Within r²SCAN, N₄Yb₄Zr (C2/m) is found to have a crystal density of 10.13 g/cc, an E_hull (compound itself excluded from the hull) of 38 meV atom⁻¹, a crystal binding energy relative to isolated atoms of 5.23 eV/atom and a total DOS at the Fermi energy of 1.67 per eV per atom.

Within r²SCAN+rVV10, Ba₂Ge₃Si (R32) is found to have a magnetization M of 0.00 μB/atom.

MgO₂Sr (P6₃/mmc) was studied in HSE, where its E_form equals -2.56 eV/atom.

cesium thorate (Cs₂ThO₃) (C2/m) was studied in r²SCAN+rVV10, where its magnetization M equals 0.00 μB/atom.

Within GGA-PBEsol, Bi2Zr5O13 (P21/c) is found to have a magnetization M of 0.00 μB/atom.

La3Co4Si2B2Br (I-4m2) was studied in r²SCAN, where its shear elastic modulus equals 41 GPa and its Young's modulus equals 106 GPa.

B₃CdScZr (P3̄m1) was studied in r²SCAN, where its magnetization M equals 0.00 μB/atom.

Al₃₁As₁₆BiSb₁₆ (P2) (treated as non-magnetic) was studied in HSEsol, where its volume equals 25.8 Å³ per atom.

the Al₂CaNaPd₈(101) surface (P4/nmm) was studied in r²SCAN, where its vacuum work function equals 4.06 eV.

Within HSE06 with spin-orbit coupling where it matters, averaged at 300 K, over all directions, BeHfN₂ (P3m1) is found to have an average hole effective mass (HSE06) of 0.57 m0.

CaCdO₂ (P4/mmm) was studied in HSE, where its theoretical minimum direct band gap equals 2.79 eV and its crystal density equals 5.73 g/cc. When Cd0.5Ca0.5O (alloy, Fm-3m) is measured, the optical gap is 2.83 eV.

C₄Hf₂KO₂Ti₃ (P3̄m1) was studied in r²SCAN, where its shear elastic modulus equals 133 GPa and its Young's modulus equals 322 GPa.